1. CoPd₃ (P4/mmm, No. 123), -2% (001) biaxial strain: SOGGA density of states within about 0.2 eV of the Fermi level 0.964 states/eV per atom, mean Fermi velocity 3.850 10⁵ m/s, spin polarisation near the Fermi level -47.95 %, largest spin moment on one atom 1.983 μB, energy relative to the unstrained cell 7.951 meV/atom, mean in-plane stress, positive in tension -5.337 GPa [measured: unstrained CoPd3 (alloy, Fm-3m): ordered moment = 2 μB (for Co, neutron diffuse scattering)]
2. GaB₄P₄Sb (Imm2, No. 44): WC density of states within about 0.2 eV of the Fermi level 0.035 states/eV per atom
3. TaPd₂Ni (P4/mmm, No. 123): PBEsol density of states within about 0.2 eV of the Fermi level 1.625 states/eV per atom, mean Fermi velocity 1.896 10⁵ m/s, spin polarisation near the Fermi level 8.05 %, shear modulus (Hill average) 36.85 GPa, Young's modulus (Hill average) 105.0 GPa, elastic constant C11 297.8 GPa
4. SrAgSn₃ (I4mm, No. 107): optB88-vdW density of states within about 0.2 eV of the Fermi level 0.308 states/eV per atom
5. TaW₃ (Immm, No. 71): mBEEF density of states within about 0.2 eV of the Fermi level 0.356 states/eV per atom, mean Fermi velocity 8.301 10⁵ m/s
6. YRh₂NiB (P4/mmm, No. 123), uniaxially strained by -1% along [100]: PBEsol density of states within about 0.2 eV of the Fermi level 0.065 states/eV per atom, energy relative to the unstrained cell 1.341 meV/atom, uniaxial stress, positive in tension -3.144 GPa
7. In₃GaNSb₃ (Pm, No. 6): r2SCAN+rVV10 density of states within about 0.2 eV of the Fermi level 0.270 states/eV per atom
8. TiPdAl (P63/mmc), +2% biaxial strain in the (0001) plane, other dimensions held: r²SCAN density of states within about 0.2 eV of the Fermi level 0.702 states/eV per atom, energy relative to the unstrained cell 13.48 meV/atom, mean in-plane stress, positive in tension 6.771 GPa